DFT results

Calculations on Hg2LiBr5 in Cm, no. 8 with r2SCAN+rVV10 yield a formation energy from the elements of -0.81 eV atom⁻¹. Calculations on TiMnN in P4/nmm, no. 129 with DFT-r2SCAN yield a volumetric mass density of 5.81 g/cm^3, an energy relative to competing phases of 90 meV/atom, a cohesive energy of 5.44 eV atom⁻¹ and a DOS at EF of 0.52 per eV per atom. With DFT-r2SCAN, we obtain for CdFeMo2O8 in I-4 a formation energy from the elements of -1.86 eV atom⁻¹. With DFT-r2SCAN, we obtain for AlMgCsF6 in F-43m, no. 216 a formation energy from the elements of -3.54 eV atom⁻¹. Measurements on ZnGa2S4 (I-4) find a density of 3.8 g/cm³ (defect chalcopyrite, structure uncertain). With DFT-r2SCAN, we obtain for defect chalcopyrite ZnGa2S4 in I-4 a volumetric mass density of 3.77 g/cm^3 and an energy relative to competing phases of -30 meV/atom. With DFT-r2SCAN, we obtain for a (111)-oriented surface of B2 CdSc a specific surface energy of 1.39 J m⁻². Calculations on Mg2NCl in I-42d with DFT-HSE06 yield a computed VBM–CBM gap of 3.17 eV. Calculations on KNaSe in Pnma with DFT-r2SCAN yield a bulk modulus B0 of 24 GPa. Calculations on CoUP2 in P4/nmm, no. 129 with DFT-r2SCAN yield a formation energy from the elements of -0.88 eV atom⁻¹. In the lab, LiBF4 (P3121) shows a formation enthalpy of -1838.4 kJ/mol (298 K). With r2SCAN+rVV10, we obtain for lithium borofluoride (LiBF4) in I-42m, no. 121 a formation energy from the elements of -3.17 eV atom⁻¹. With DFT-PBE, we obtain for Zr4Os5Al in P4/mmm a formation energy from the elements of -0.50 eV atom⁻¹. Calculations on CrCs2F4 in P4/mmm, no. 123 with r2SCAN+U yield an atomic volume of 24.9 A^3/atom. With DFT-r2SCAN, we obtain for AuCuGd in Imm2, no. 44 a formation energy from the elements of -0.56 eV atom⁻¹. Measurements on CoNaF3 (Pnma) find a volume of 11.83 Å³/atom (293 K, diffraction). Calculations on CoNaF3 in R3c, no. 161 with r2SCAN+U yield an atomic volume of 12.1 A^3/atom. Calculations on Ca5As3H in P63/mcm, no. 193 with r2SCAN+rVV10 yield a volumetric mass density of 3.49 g/cm^3, an energy relative to competing phases of -31 meV/atom and a cohesive energy of 3.82 eV atom⁻¹. Calculations on Hf2N2Te in I4/mmm with r2SCAN+rVV10 yield a computed VBM–CBM gap of 0.00 eV. With DFT-r2SCAN, we obtain for Ti3NaTeS4 in P21/m, no. 11 a formation energy from the elements of -1.48 eV atom⁻¹. Calculations on P4S6Br6 in R3, no. 146 with r2SCAN+D4 yield an atomic volume of 32.1 A^3/atom. With r2SCAN+rVV10, we obtain for K5AgBi2 in R-3m an atomic volume of 38.1 A^3/atom. With r2SCAN+rVV10, we obtain for BiSrLi in Pnma, no. 62 a bulk modulus B0 of 33 GPa. With DFT-HSE06, we obtain for LiRb2Cl3 in Cmcm, no. 63 a computed VBM–CBM gap of 6.58 eV. Calculations on PbCdLaCa in F-43m, no. 216 with DFT-r2SCAN yield a formation energy from the elements of -0.57 eV atom⁻¹. Calculations on iron orthotantalate (FeTaO4) in Cmmm, no. 65 with r2SCAN+U yield a formation energy from the elements of -2.56 eV atom⁻¹. Calculations on IrNpKH6 in P4/nmm, no. 129 with DFT-r2SCAN yield a volumetric mass density of 7.01 g/cm^3, an energy relative to competing phases of 21 meV/atom, a cohesive energy of 3.42 eV atom⁻¹ and a DOS at EF of 0.21 per eV per atom. With PBEsol, Reuss's bound at 300 K, we obtain for In4Pd4Li3 in Pm, no. 6 a BR (300 K, PBEsol) of 83 GPa. Calculations on Au4Ti4N3 in R-3m, no. 166 with DFT-r2SCAN yield a G-modulus of 68.8 GPa and a Young's modulus E of 184 GPa. Calculations on Mn2BF7 in C2, no. 5 with r2SCAN+U+rVV10 yield a volumetric mass density of 3.39 g/cm^3 and an energy relative to competing phases of 38 meV/atom. With DFT-r2SCAN, we obtain for potassium ferrate(V) (K3FeO4) in Pnma, no. 62 (remark: the magnetic order is undecided) a magnetization M of 0.38 Bohr magnetons per atom. Calculations on Th2BiON in Cccm, no. 66 with r2SCANh yield an atomic volume of 21.7 A^3/atom. With DFT-r2SCAN, we obtain for Hf3Ta2Ir3 in P63/mcm a volumetric mass density of 16.92 g/cm^3, a cohesive energy of 7.85 eV atom⁻¹ and a DOS at EF of 0.829 per eV per atom. As measured, RbAg(NO3)2 (P21/c) has a volume of 14.74 Å³/atom (diffraction). With DFT-r2SCAN, we obtain for RbAg(NO3)2 in C2 an atomic volume of 15.7 A^3/atom. Measurements on Ni2SiO4 (Pnma) find a volume of 10.10 Å³/atom (298 K, diffraction). Calculations on dinickel orthosilicate olivine with r2SCAN+U yield an atomic volume of 10.2 A^3/atom.